Computed values

YGa15N16 (P3m1, #156), spin polarization neglected / r²SCANh / theoretical energy band gap 3.03 eV
(11-22) ScAuAl surface (P-62c, #190) / r²SCAN / surface energy per unit area 1.42 J m⁻²
ScIn3 (I4/mmm, #139) / r²SCAN+rVV10 / elastic shear modulus 42 GPa / tensile modulus 104 GPa
ZrOs (Pm-3m) / r²SCAN / average volume per atom 17.5 Å³/atom; vs measured: volume = 17.37 Å³/atom (diffraction)
(100) LiSn3 surface (I4/mmm, #139) / r²SCAN+rVV10 / work function 4.02 eV
Sr2CuO2Br (R-3m, #166) / HSE / theoretical smallest valence-to-conduction band separation at the same k-point 4.23 eV
zinc blende InP / HSE06+D3 / theoretical smallest valence-to-conduction band separation at the same k-point 1.59 eV / theoretical band gap in the presence of spin-orbit coupling 1.56 eV / ρ_calc 4.88 g/cm³ / ΔE vs. competing phases -197 meV per atom; vs measured: band gap = 1.34 eV (zincblende, 298 K, direct), band gap = 1.3 eV (sphalerite), density = 4.79 g/cm³ (theoretical density)
Ba2AgO2Br (R-3m, #166) / r²SCAN+rVV10 / magnetization M 0.00 Bohr magnetons per atom
(331) ScAu2In surface (Fm-3m, #225) / GGA-PBEsol / work function 4.36 eV
(111) Heusler LiNi2Ge surface, spin polarization neglected / r²SCAN / surface energy per unit area 1.28 J m⁻²
(111) ScAu surface (Pm-3m, #221) / r²SCAN / surface energy per unit area 1.33 J m⁻²
(110) LaRhGe2 surface (Cmcm, #63) / r²SCAN+rVV10 / work function 3.21 eV